Relaxed structures from a DFT study of K on Si's site in ZrSiO4 (I41/amd)

They can include metastable forms and reference structures, such as a clean host or a free molecule. Learned potentials proposed many of the starting structures, and made any amorphous part.

A periodic cell (KO168Si41Zr42, charge -2, atomic moments summing to 0.9 μB), relaxed in r2SCAN:
252
Lattice="-13.2452 0 5.988 -6.6226 -13.2452 0 3.3113 3.3113 14.9701" pbc="T T T"
O -4.537 -8.299 0.313
Si -3.319 -4.963 0.75
O -6.634 -12.817 0.953
O -9.932 -12.811 1.825
O -3.325 -6.191 1.816
O -3.32 -3.747 1.824
K -5.921 -10.894 2.246
Si -6.631 -4.94 2.241
Zr -3.29 -1.634 2.244
O -5.427 -8.302 2.619
O -7.862 -8.242 2.664
O -1.224 -1.652 2.668
O -5.397 -1.649 2.672
O -12.035 -11.58 3.332
O -7.845 -4.954 3.318
O -5.408 -4.961 3.309
O -7.852 -11.601 3.539
Si -6.634 -8.264 3.719
Zr -9.943 -4.969 3.744
Zr -3.314 -4.964 3.736
Si -6.614 -1.652 3.746
Zr -9.77 -11.594 3.772
O -9.937 -9.486 4.162
O -3.331 -7.066 4.164
O -9.941 -7.049 4.178
O -9.933 -2.873 4.164
O -3.311 -2.891 4.175
O -3.312 -0.455 4.182
O -13.255 -9.486 4.821
O -6.56 -9.499 4.777
O -13.246 -7.05 4.822
O -6.615 -7.054 4.8
O -6.615 -2.878 4.81
O -6.627 -0.44 4.823
O -0.116 -0.532 4.909
Zr -6.666 -11.656 5.224
Zr -13.22 -11.586 5.222
Si -9.936 -8.279 5.236
Zr -6.627 -4.968 5.234
Si -9.936 -1.658 5.244
Si -3.317 -1.67 5.247
Zr -13.249 -4.939 5.267
O -15.326 -11.58 5.675
O -11.179 -11.584 5.699
O -17.774 -11.525 5.705
O -11.15 -4.969 5.665
O -8.713 -4.964 5.666
O -4.536 -4.976 5.658
O -2.094 -4.979 5.662
O -8.732 -11.609 5.793
O -15.347 -8.293 6.318
O -11.151 -8.281 6.318
O -8.712 -8.289 6.306
O -4.524 -8.275 6.333
O -11.143 -1.658 6.318
O -8.707 -1.668 6.305
O -4.542 -1.666 6.315
O -2.118 -1.695 6.345
Zr -13.245 -8.28 6.733
Zr -6.618 -8.306 6.72
Si -9.934 -4.965 6.737
Si -3.316 -4.974 6.727
Zr -6.629 -1.656 6.738
Zr -13.251 -1.487 6.709
Si -16.534 -11.599 6.758
Si -9.984 -11.593 6.781
O -6.633 -6.2 7.149
O -13.242 -10.367 7.175
O -6.646 -10.359 7.174
O -13.254 -6.203 7.17
O -13.246 -3.753 7.154
O -6.626 -3.759 7.151
O -6.613 0.43 7.171
O 0 0.41 7.195
O -9.935 -6.191 7.803
O -3.311 -6.191 7.801
O -9.932 -3.751 7.814
O -3.326 -3.757 7.803
O -9.896 0.418 7.815
O -16.577 -10.394 7.861
O -9.973 -10.369 7.85
O -3.361 0.429 7.851
Si -13.224 -11.594 8.237
Si -6.619 -11.589 8.226
Zr -16.561 -8.281 8.234
Zr -9.934 -8.283 8.236
Si -13.251 -4.959 8.222
Si -6.634 -4.981 8.22
Zr -3.319 -1.654 8.236
Zr -9.949 -1.648 8.243
Zr -3.311 -8.276 8.256
O -7.837 -1.679 8.643
O -14.474 -8.291 8.663
O -12.028 -8.281 8.662
O -7.848 -8.276 8.654
O -5.403 -8.279 8.661
O -5.405 -1.657 8.661
O -1.224 -1.672 8.667
O -12.009 -1.631 8.7
O -14.42 -11.604 9.329
O -12.006 -11.591 9.316
O -14.473 -4.985 9.3
O -12.032 -4.989 9.301
O -7.849 -4.974 9.298
O -5.412 -4.979 9.285
O -1.216 1.651 9.307
O 1.231 1.669 9.29
Si -13.25 -8.287 9.729
Si -6.629 -8.279 9.725
Zr -9.946 -4.975 9.725
Zr -3.315 -4.957 9.7
Si -13.258 -1.66 9.733
Si -6.629 -1.659 9.725
Si 0.001 -1.661 9.728
Zr -3.301 1.657 9.743
O -18.424 -12.16 9.756
Zr -16.493 -11.632 9.86
O -3.322 -2.86 10.139
O -16.577 -9.502 10.168
O -9.932 -9.497 10.17
O -9.941 -7.063 10.152
O -3.301 -7.048 10.158
O -9.941 -2.908 10.173
O -9.764 -0.486 10.191
O -3.308 -0.429 10.165
O -13.242 -9.505 10.805
O -6.636 -9.501 10.792
O -13.255 -7.071 10.802
O -6.636 -7.056 10.792
O -13.243 -2.917 10.778
O -6.63 -2.878 10.792
O -6.623 -0.444 10.807
O -0.001 -0.44 10.796
Si -16.564 -8.281 11.234
Si -9.942 -8.274 11.233
Si -3.309 -8.269 11.24
Zr -13.248 -4.974 11.213
Zr -6.631 -4.97 11.211
Si -9.907 -1.694 11.248
Si -3.311 -1.652 11.225
Zr -6.591 1.65 11.23
Zr 0.004 1.652 11.213
O -4.537 -4.91 11.6
O -2.083 -4.873 11.577
O -15.289 -11.596 11.71
O -11.161 -4.983 11.65
O -8.723 -4.982 11.651
O -4.52 1.661 11.661
O -2.087 1.653 11.653
O -17.747 -11.504 11.811
O -15.336 -8.282 12.298
O -11.164 -8.276 12.3
O -8.726 -8.266 12.306
O -4.556 -8.263 12.269
O -8.705 -1.705 12.338
O -11.143 -1.646 12.299
O -4.532 -1.645 12.294
O -2.089 -1.649 12.293
Si -3.298 -4.91 12.645
Zr -13.248 -8.285 12.727
Zr -6.636 -8.289 12.723
Si -9.943 -4.974 12.723
Zr -13.256 -1.671 12.723
Zr -6.621 -1.657 12.726
Zr 0.004 -1.656 12.724
Si -3.299 1.668 12.729
Si -9.88 1.669 12.798
O -6.653 -10.396 13.113
O -13.238 -6.199 13.145
O -6.614 -6.176 13.148
O -13.237 -3.762 13.139
O -6.672 -3.74 13.11
O -0.005 0.424 13.145
O -13.223 -10.372 13.157
O -6.599 0.432 13.158
O -3.224 -6.152 13.635
O -3.318 -3.698 13.736
O -9.93 -10.358 13.796
O -9.95 -6.191 13.797
O -9.949 -3.755 13.795
O -9.875 0.43 13.842
O -3.307 0.448 13.796
O -16.463 -10.359 13.863
Zr -9.937 -8.271 14.236
Zr -3.376 -8.312 14.239
Si -13.241 -4.977 14.211
Si -6.661 -4.941 14.201
Zr -9.933 -1.666 14.236
Zr -3.313 -1.621 14.221
Si -6.602 1.654 14.228
Si -0.008 1.652 14.211
O -5.498 -8.392 14.553
O -14.464 -8.275 14.65
O -12.022 -1.67 14.65
O -5.405 -1.655 14.644
O -1.227 -1.647 14.647
O -12.031 -8.28 14.652
O -7.882 -8.271 14.67
O -7.838 -1.663 14.658
O -14.466 -4.972 15.268
O -12.029 -4.971 15.293
O -7.875 -4.974 15.277
O -5.455 -4.797 15.258
O -7.815 1.65 15.303
O -5.384 1.66 15.299
O -1.229 1.662 15.283
O 1.203 1.654 15.28
Zr -3.358 -4.908 15.585
Si -13.248 -8.28 15.727
Si -6.625 -8.288 15.717
O -3.874 -6.833 15.695
Zr -9.939 -4.975 15.725
Si -6.619 -1.658 15.727
Zr -9.919 1.649 15.733
Zr -3.299 1.681 15.73
O -9.935 -2.886 16.148
O -3.326 -2.823 16.12
O -9.935 -0.455 16.146
O -16.558 -9.494 16.161
O -9.948 -9.488 16.154
O -9.957 -7.054 16.154
O -3.317 -0.4 16.15
O -13.246 -9.5 16.794
O -13.253 -7.054 16.788
O -6.599 -7.04 16.75
O -13.237 -2.877 16.791
O -6.641 -2.865 16.809
O -6.606 -0.431 16.789
Si -9.933 -8.27 17.237
Zr -13.241 -4.966 17.203
Zr -6.616 -4.98 17.207
Si -9.936 -1.668 17.224
Zr -6.615 1.658 17.22
O -11.154 -4.955 17.646
O -8.716 -4.961 17.642
O -11.157 1.597 17.602
O -8.709 1.605 17.609
O -4.526 1.665 17.649
O -15.323 -8.286 18.278
O -11.174 -8.274 18.29
O -11.161 -1.668 18.287
O -8.715 -1.66 18.29
Zr -13.265 -8.272 18.733
Si -9.932 -4.955 18.718
Si -9.937 1.604 18.675
O -13.241 -6.175 19.118
O -13.254 -3.745 19.142
O -6.632 2.878 19.145
O -9.951 2.861 19.656
O -9.934 0.409 19.757
Si -13.25 -4.972 20.206
O -12.038 -1.666 20.634

A periodic cell (KO168Si41Zr42, atomic moments summing to 0.9 μB), relaxed in r2SCAN with forces of up to 0.11 eV/Å left:
252
Lattice="-13.2452 0 5.988 -6.6226 -13.2452 0 3.3113 3.3113 14.9701" pbc="T T T"
O -4.578 -8.258 0.309
Si -3.318 -4.953 0.743
O -7.099 -12.736 0.937
O -9.903 -12.811 1.767
O -3.336 -6.181 1.806
O -3.308 -3.735 1.816
K -6.426 -10.569 1.875
Zr -3.297 -1.629 2.236
Si -6.62 -4.818 2.266
O -7.812 -8.254 2.61
O -5.432 -8.207 2.618
O -1.179 -1.655 2.645
O -5.396 -1.622 2.663
O -12.024 -11.564 3.323
O -7.845 -4.899 3.31
O -5.397 -4.903 3.31
O -7.903 -11.585 3.458
Si -6.625 -8.209 3.741
Zr -9.934 -4.954 3.739
Zr -3.303 -4.951 3.737
Si -6.614 -1.626 3.739
Zr -9.807 -11.589 3.777
O -9.938 -9.463 4.148
O -9.924 -2.865 4.149
O -9.924 -7.041 4.164
O -3.323 -7.045 4.155
O -3.294 -2.873 4.161
O -3.311 -0.45 4.152
O -13.268 -9.492 4.816
O -6.598 -9.447 4.772
O -13.257 -7.063 4.811
O -6.641 -6.996 4.794
O -6.614 -2.853 4.806
O 0.008 -0.51 4.835
O -6.629 -0.417 4.817
Zr -6.634 -11.627 5.102
Zr -13.232 -11.583 5.238
Si -9.936 -8.265 5.236
Zr -13.248 -4.992 5.24
Si -9.933 -1.659 5.238
Si -3.31 -1.653 5.236
Zr -6.619 -4.933 5.256
O -15.403 -11.572 5.649
O -11.184 -11.575 5.697
O -8.732 -11.594 5.746
O -17.894 -11.548 5.685
O -11.153 -4.962 5.663
O -8.715 -4.955 5.656
O -2.095 -4.965 5.66
O -4.529 -4.949 5.658
O -15.366 -8.283 6.32
O -11.161 -8.271 6.304
O -8.718 -8.27 6.308
O -4.529 -8.262 6.305
O -11.151 -1.718 6.307
O -8.707 -1.664 6.299
O -4.535 -1.654 6.304
O -2.105 -1.653 6.325
Si -16.62 -11.599 6.735
Zr -13.249 -8.291 6.731
Zr -6.627 -8.298 6.725
Si -9.93 -4.966 6.734
Si -3.312 -4.955 6.733
Zr -6.623 -1.642 6.738
Si -9.967 -11.584 6.764
Zr -13.24 -1.726 6.758
O -13.259 -3.786 7.15
O -13.27 -10.367 7.158
O -6.631 -10.347 7.154
O -13.25 -6.206 7.156
O -6.615 -6.184 7.16
O -6.616 -3.745 7.164
O -6.642 0.44 7.158
O -0.001 0.414 7.165
O -12.498 0.226 7.441
O -16.683 -10.36 7.788
O -9.966 -10.359 7.836
O -9.934 -6.19 7.799
O -3.31 -6.176 7.8
O -9.912 -3.757 7.814
O -3.314 -3.745 7.818
O -9.913 0.411 7.78
O -3.352 0.44 7.836
Si -13.264 -11.587 8.236
Si -6.625 -11.587 8.196
Zr -16.539 -8.278 8.236
Zr -9.935 -8.274 8.232
Zr -3.312 -8.277 8.197
Si -13.245 -4.995 8.238
Si -6.617 -4.97 8.236
Zr -9.921 -1.663 8.243
Zr -3.308 -1.645 8.229
O -14.467 -8.277 8.656
O -12.031 -8.277 8.651
O -7.847 -8.27 8.653
O -5.399 -8.277 8.654
O -11.979 -1.857 8.716
O -7.829 -1.672 8.654
O -5.395 -1.654 8.659
O -1.225 -1.664 8.667
O -14.468 -11.577 9.309
O -12.032 -11.586 9.298
O -14.47 -4.987 9.299
O -12.025 -4.986 9.304
O -7.833 -4.972 9.311
O -5.399 -4.962 9.317
O -1.217 1.658 9.291
O 1.22 1.663 9.285
O -18.553 -11.723 9.497
Zr -9.94 -11.581 9.725
Si -13.244 -8.278 9.729
Si -6.625 -8.274 9.717
Zr -9.932 -4.968 9.723
Zr -3.315 -4.957 9.733
Si -13.225 -1.709 9.739
Si -6.615 -1.657 9.729
Si 0 -1.66 9.727
Zr -16.633 -11.618 9.786
O -16.568 -9.474 10.134
O -3.31 -7.049 10.105
O -9.938 -9.487 10.161
O -9.939 -7.052 10.151
O -9.887 -2.91 10.179
O -3.313 -2.881 10.177
O -9.901 -0.479 10.158
O -3.304 -0.43 10.154
O -13.241 -9.492 10.803
O -6.635 -9.489 10.795
O -13.249 -7.061 10.802
O -6.63 -7.058 10.799
O -13.291 -2.921 10.818
O -6.607 -2.875 10.807
O -6.621 -0.44 10.804
O 0.007 -0.438 10.798
Si -3.306 -8.277 11.135
Zr -13.26 -11.586 11.206
Si -16.562 -8.268 11.213
Si -9.949 -8.265 11.225
Zr -13.248 -4.975 11.242
Zr -6.624 -4.961 11.23
Si -9.919 -1.682 11.237
Si -3.308 -1.644 11.222
Zr 0.001 1.658 11.194
O 2.095 1.631 11.634
O -4.53 1.683 11.641
O -2.082 1.691 11.643
O -17.766 -11.581 11.743
O -15.313 -11.602 11.68
O -11.153 -4.97 11.655
O -8.706 -4.978 11.657
O -4.532 -5.017 11.693
O -2.1 -5.014 11.697
O -4.534 -8.278 12.21
O -15.342 -8.272 12.286
O -11.159 -8.258 12.304
O -8.726 -8.259 12.297
O -11.141 -1.682 12.308
O -8.704 -1.665 12.317
O -4.524 -1.62 12.3
O -2.09 -1.624 12.298
Zr -13.248 -8.279 12.721
Zr -6.668 -8.265 12.7
Si -9.931 -4.963 12.72
Zr -13.248 -1.648 12.724
Zr -6.625 -1.643 12.722
Zr 0.006 -1.647 12.719
Si -3.309 1.71 12.702
Si -3.318 -4.994 12.769
Si -9.906 1.651 12.75
O -13.236 -10.36 13.147
O -6.592 -10.353 13.145
O -6.631 -6.177 13.147
O -6.615 -3.736 13.149
O -0.013 0.444 13.126
O -13.253 -6.19 13.161
O -13.25 -3.752 13.162
O -6.602 0.438 13.151
O -16.507 -10.37 13.814
O -9.927 -10.325 13.784
O -9.931 -6.178 13.799
O -9.925 -3.752 13.8
O -3.316 -3.696 13.774
O -9.894 0.427 13.824
O -3.304 0.492 13.776
O -3.326 -6.176 13.928
Zr -3.361 -8.354 13.965
Zr -9.939 -8.248 14.23
Si -13.253 -4.967 14.231
Si -6.62 -4.956 14.218
Zr -9.933 -1.663 14.224
Zr -3.31 -1.539 14.173
Si -6.609 1.664 14.214
Si 0.007 1.658 14.206
O -14.466 -8.273 14.642
O -12.024 -8.27 14.65
O -7.831 -8.264 14.637
O -5.39 -8.191 14.579
O -7.831 -1.662 14.649
O -5.385 -1.638 14.645
O -1.233 -1.628 14.642
O -12.018 -1.668 14.655
O -14.469 -4.965 15.314
O -12.031 -4.968 15.302
O -7.831 -4.961 15.299
O -5.379 -4.933 15.277
O 1.225 1.604 15.272
O -7.822 1.657 15.293
O -5.388 1.677 15.288
O -1.216 1.678 15.275
Si -13.247 -8.273 15.715
Si -6.595 -8.259 15.699
Zr -9.94 -4.96 15.712
Zr -3.326 -4.631 15.689
Si -6.611 -1.651 15.715
Zr -9.927 1.638 15.699
Zr -3.299 1.732 15.712
O -16.55 -9.513 16.107
O -9.932 -9.457 16.141
O -9.934 -7.035 16.145
O -9.93 -2.885 16.145
O -3.315 -2.714 16.127
O -9.933 -0.45 16.146
O -3.31 -0.333 16.132
O -6.555 -7.026 16.749
O -13.244 -9.49 16.793
O -13.244 -7.056 16.793
O -13.254 -2.874 16.799
O -6.594 -2.872 16.787
O -6.615 -0.43 16.783
Si -9.917 -8.247 17.23
Zr -13.256 -4.963 17.225
Zr -6.647 -4.968 17.221
Si -9.931 -1.667 17.216
Zr -6.615 1.66 17.205
O -11.168 -4.966 17.64
O -8.726 -4.959 17.639
O -8.707 1.613 17.613
O -4.527 1.697 17.642
O -15.346 -8.266 18.217
O -11.164 -8.264 18.281
O -11.152 -1.668 18.286
O -8.71 -1.668 18.286
Zr -13.224 -8.27 18.707
Si -9.948 -4.969 18.709
Si -9.923 1.594 18.68
O -13.267 -6.186 19.143
O -13.261 -3.742 19.144
O -6.659 2.889 19.149
O -9.891 2.843 19.715
O -9.931 0.402 19.776
Si -13.269 -4.964 20.211
O -12.036 -1.657 20.624

A periodic cell (KO168Si41Zr42, charge +2, atomic moments summing to 0.9 μB), relaxed in r2SCAN with forces of up to 0.17 eV/Å left:
252
Lattice="-13.2452 0 5.988 -6.6226 -13.2452 0 3.3113 3.3113 14.9701" pbc="T T T"
O -4.546 -8.254 0.309
Si -3.318 -4.951 0.739
O -6.528 -12.772 1.31
O -9.929 -12.818 1.823
K -7.264 -10.449 1.762
O -3.342 -6.18 1.804
O -3.299 -3.735 1.814
Si -6.624 -4.815 2.271
Zr -3.321 -1.642 2.258
O -5.448 -8.307 2.591
O -7.834 -8.162 2.648
O -1.208 -1.671 2.655
O -5.414 -1.632 2.671
O -12.024 -11.569 3.329
O -7.849 -4.912 3.313
O -5.401 -4.906 3.317
O -7.92 -11.722 3.558
Si -6.618 -8.236 3.74
Zr -3.307 -4.958 3.743
Zr -9.942 -4.948 3.744
Si -6.633 -1.635 3.746
Zr -9.888 -11.611 3.812
O -3.341 -7.068 4.138
O -9.922 -9.477 4.154
O -9.952 -7.043 4.168
O -9.956 -2.856 4.166
O -3.304 -2.882 4.17
O -3.35 -0.455 4.183
O -6.612 -9.515 4.732
O -13.26 -9.506 4.812
O -13.253 -7.078 4.804
O -6.591 -7.036 4.811
O -6.63 -2.861 4.815
O 0.084 -0.475 4.789
O -6.636 -0.424 4.825
Zr -13.245 -11.592 5.235
Zr -6.768 -11.627 5.215
Si -9.932 -8.27 5.239
Zr -13.252 -5.023 5.219
Si -9.949 -1.638 5.239
Zr -6.62 -4.948 5.257
Si -3.32 -1.669 5.252
O -15.373 -11.568 5.618
O -17.866 -11.563 5.739
O -11.194 -11.583 5.698
O -11.163 -4.965 5.662
O -8.719 -4.97 5.655
O -4.531 -4.959 5.662
O -2.096 -4.978 5.659
O -8.767 -11.575 5.797
O -15.347 -8.281 6.312
O -11.153 -8.284 6.309
O -8.708 -8.276 6.306
O -4.54 -8.281 6.29
O -8.726 -1.668 6.308
O -4.538 -1.677 6.324
O -11.172 -1.63 6.318
O -2.096 -1.641 6.317
Si -16.553 -11.581 6.722
Zr -13.236 -8.304 6.732
Zr -6.624 -8.285 6.735
Si -9.936 -4.979 6.729
Si -3.312 -4.967 6.737
Zr -6.623 -1.657 6.743
Si -10.012 -11.585 6.804
Zr -13.257 -1.819 6.75
O -6.639 -10.365 7.148
O -13.272 -3.826 7.14
O -13.26 -10.38 7.167
O -13.247 -6.232 7.154
O -6.621 -6.188 7.166
O -6.624 -3.752 7.166
O -6.636 0.429 7.17
O -0.022 0.428 7.154
O -16.552 -10.367 7.8
O -9.938 -6.193 7.804
O -3.315 -6.19 7.802
O -9.927 -3.757 7.801
O -3.306 -3.754 7.82
O -9.821 0.44 7.787
O -10.001 -10.36 7.86
O -3.379 0.431 7.852
Si -13.225 -11.598 8.236
Si -6.641 -11.588 8.218
Zr -16.534 -8.262 8.22
Zr -9.935 -8.275 8.244
Zr -3.313 -8.286 8.185
Si -13.247 -5.031 8.241
Si -6.618 -4.972 8.243
Zr -9.917 -1.69 8.227
Zr -3.313 -1.658 8.242
O -12.189 0.499 8.292
O -5.403 -8.278 8.647
O -12.036 -1.869 8.641
O -14.467 -8.29 8.66
O -12.028 -8.285 8.656
O -7.844 -8.276 8.655
O -7.842 -1.67 8.664
O -5.404 -1.665 8.666
O -1.225 -1.658 8.661
O -18.665 -11.573 8.958
O -14.438 -11.584 9.322
O -12.025 -11.595 9.323
O -14.471 -5.005 9.3
O -12.025 -4.99 9.302
O -7.838 -4.969 9.314
O -5.4 -4.966 9.322
O -1.232 1.657 9.3
O 1.204 1.655 9.294
Zr -16.452 -11.591 9.722
Zr -9.934 -11.584 9.749
Si -13.242 -8.289 9.731
Si -6.622 -8.277 9.721
Zr -9.929 -4.973 9.727
Zr -3.311 -4.97 9.739
Si -13.242 -1.715 9.731
Si -6.62 -1.662 9.737
Si -0.002 -1.655 9.726
O -16.579 -9.501 10.122
O -3.308 -7.063 10.116
O -9.912 -2.883 10.149
O -9.978 -0.446 10.119
O -9.927 -9.489 10.173
O -9.932 -7.052 10.155
O -3.313 -2.888 10.18
O -3.309 -0.436 10.162
O -13.243 -9.507 10.803
O -6.625 -9.492 10.801
O -13.243 -7.07 10.803
O -6.62 -7.064 10.806
O -13.291 -2.91 10.821
O -6.613 -2.877 10.817
O -6.629 -0.437 10.804
O 0.005 -0.435 10.802
Si -3.309 -8.295 11.142
Si -16.57 -8.284 11.205
Si -9.935 -8.264 11.232
Zr -13.247 -4.983 11.239
Zr -6.614 -4.967 11.237
Si -9.943 -1.658 11.214
Si -3.312 -1.651 11.228
Zr -6.606 1.653 11.245
Zr 0.004 1.654 11.213
O -17.806 -11.593 11.519
O -15.357 -11.602 11.634
O -11.147 -4.962 11.649
O 2.091 1.651 11.646
O -8.699 -4.972 11.656
O -4.525 -5.023 11.7
O -2.092 -5.025 11.696
O -4.523 1.681 11.658
O -2.076 1.685 11.657
O -4.511 -8.296 12.25
O -15.345 -8.284 12.27
O -11.148 -8.259 12.309
O -8.707 -8.255 12.303
O -11.153 -1.687 12.293
O -8.718 -1.636 12.282
O -4.529 -1.623 12.305
O -2.094 -1.623 12.303
Si -16.629 -11.596 12.661
Zr -13.244 -8.28 12.715
Zr -6.644 -8.276 12.7
Si -9.926 -4.958 12.717
Zr -13.245 -1.666 12.724
Zr -6.632 -1.655 12.723
Zr 0.003 -1.646 12.717
Si -3.298 1.712 12.718
Si -3.307 -5.007 12.771
O -13.248 -10.37 13.143
O -6.614 0.439 13.147
O 0.007 0.45 13.147
O -6.59 -10.347 13.155
O -13.25 -6.192 13.153
O -6.588 -6.205 13.172
O -13.251 -3.754 13.157
O -6.605 -3.753 13.161
O -16.61 -10.38 13.74
O -9.994 0.436 13.749
O -9.919 -10.322 13.793
O -9.921 -6.172 13.797
O -9.919 -3.741 13.792
O -3.299 -3.704 13.774
O -3.306 0.496 13.79
O -3.302 -6.191 13.933
Zr -3.271 -8.367 13.994
Zr -9.926 -8.244 14.225
Si -13.251 -4.971 14.226
Si -6.595 -4.973 14.232
Zr -9.94 -1.653 14.202
Zr -3.313 -1.536 14.177
Si -6.628 1.661 14.219
Si 0.011 1.669 14.221
O -14.464 -8.287 14.628
O -12.017 -8.271 14.642
O -7.778 -8.271 14.629
O -12.026 -1.661 14.643
O -7.84 -1.647 14.635
O -5.393 -1.641 14.65
O -1.232 -1.624 14.639
O -5.265 -8.29 14.732
O -14.466 -4.971 15.309
O -12.026 -4.967 15.293
O -7.813 -4.97 15.307
O -5.354 -4.962 15.299
O -7.856 1.653 15.28
O -5.408 1.677 15.292
O -1.21 1.676 15.292
O 1.24 1.665 15.29
Si -13.245 -8.276 15.701
Si -6.586 -8.296 15.724
Zr -9.937 -4.953 15.703
Zr -3.283 -4.616 15.687
Si -6.624 -1.642 15.713
Zr -9.95 1.642 15.675
Zr -3.309 1.729 15.717
O -16.556 -9.519 16.089
O -9.912 -9.457 16.135
O -9.908 -7.037 16.135
O -9.929 -2.875 16.132
O -3.293 -2.708 16.128
O -9.934 -0.434 16.126
O -3.321 -0.33 16.139
O -13.242 -9.491 16.783
O -13.243 -7.06 16.783
O -6.536 -7.052 16.78
O -13.255 -2.871 16.793
O -6.618 -2.863 16.787
O -6.629 -0.424 16.787
Si -9.907 -8.247 17.216
Zr -13.254 -4.959 17.213
Zr -6.661 -4.939 17.23
Si -9.933 -1.654 17.2
Zr -6.632 1.662 17.21
O -11.165 -4.977 17.631
O -8.726 -4.967 17.636
O -8.718 1.657 17.637
O -4.544 1.698 17.647
O -15.337 -8.3 18.228
O -11.151 -8.265 18.263
O -11.152 -1.662 18.275
O -8.717 -1.659 18.278
Zr -13.199 -8.268 18.673
Si -9.95 -4.984 18.703
Si -9.937 1.613 18.701
O -13.259 -6.195 19.141
O -13.248 -3.743 19.132
O -6.654 2.906 19.149
O -9.936 0.4 19.782
O -9.936 2.833 19.803
Si -13.246 -4.963 20.199
O -12.032 -1.665 20.623

A periodic cell (KO64Si15Zr16, charge -3), relaxed in r2SCAN with forces of up to 0.16 eV/Å left:
96
Lattice="6.6226 -6.6226 5.988 6.6226 6.6226 5.988 -6.6226 -6.6226 5.988" pbc="T T T"
O 1.236 -1.648 2.68
O -1.217 -1.531 2.654
Si 0.004 -1.619 3.72
Zr 3.084 1.656 3.743
O 3.343 -2.878 4.179
O 3.308 -0.441 4.156
O -0.032 -2.87 4.767
O 0.013 -0.453 4.846
Zr -0.03 -4.964 5.209
Si 3.323 -1.651 5.225
O -4.444 -4.969 5.548
O -2.078 -4.963 5.672
O 2.066 -4.968 5.653
O 4.537 -4.965 5.685
O 2.163 1.67 5.748
O 4.592 1.656 5.707
O 2.103 -1.687 6.289
O 4.526 -1.638 6.305
Zr 6.648 -1.745 6.632
Zr 6.651 5.054 6.63
Si -3.333 -4.967 6.719
Si 3.282 -4.966 6.699
Zr 0.006 -1.646 6.701
O 6.916 -6.322 6.803
O 6.914 -3.616 6.805
Si 3.384 1.659 6.768
O -0.041 -6.176 7.117
O -0.043 -3.755 7.118
O 6.669 0.439 7.159
O 6.674 2.872 7.154
O -3.37 -6.206 7.753
O 3.313 -6.176 7.779
O 3.308 -3.756 7.777
O -3.379 -3.731 7.756
O 3.364 0.43 7.827
O 3.367 2.886 7.829
Zr -3.341 -8.276 8.215
Zr 3.315 -8.278 8.217
Si -0.142 -4.966 8.205
K 5.782 -4.978 8.186
Zr 3.31 -1.653 8.216
Si 6.65 1.657 8.219
O -1.238 -8.196 8.574
O 1.227 -8.161 8.607
O 1.223 -1.78 8.599
O 5.4 -1.789 8.65
O -1.24 -1.725 8.577
O 7.853 -1.664 8.662
O -1.35 -4.966 9.255
O 1.06 -4.966 9.295
O 5.406 1.659 9.28
O 7.819 1.667 9.349
O 7.795 -4.976 9.527
Si -0.019 -8.204 9.644
Si -0.016 -1.731 9.643
Zr 3.122 -4.962 9.687
Si 6.627 -1.69 9.708
Zr 3.306 1.658 9.719
Zr 9.932 1.655 9.751
O 3.344 -9.485 10.141
O 3.244 -7.074 10.095
O 9.927 -2.867 10.142
O 3.201 -2.846 10.088
O 3.346 -0.441 10.142
O 4.922 -4.907 10.247
O 9.964 -0.432 10.174
O -0.056 -9.465 10.605
O -0.034 -0.47 10.604
O -0.016 -2.917 10.749
O -0.012 -7.018 10.751
O 6.666 -2.849 10.84
O 6.591 -0.434 10.75
Zr 0.088 -11.59 11.203
Si 3.316 -8.249 11.196
Zr -0.036 -4.968 11.248
Si 3.312 -1.68 11.193
Si 9.945 -1.662 11.217
Zr 6.66 -4.964 11.319
O 2.293 -4.968 11.642
O 2.115 -8.209 12.263
O 4.532 -8.219 12.265
O 2.12 -1.719 12.272
O 4.537 -1.728 12.251
O 11.151 -1.674 12.292
O 8.728 -1.625 12.285
O 4.928 -5.044 12.57
Zr 6.631 -1.659 12.689
Si 3.382 -4.983 12.858
O 6.903 -6.262 13.234
O 6.843 -3.676 13.23
O 3.107 -6.203 13.903
O 3.161 -3.736 13.885
Zr 3.277 -8.283 14.206
Si 6.596 -4.975 14.189
O 5.379 -4.982 15.267
O 7.848 -4.955 15.285
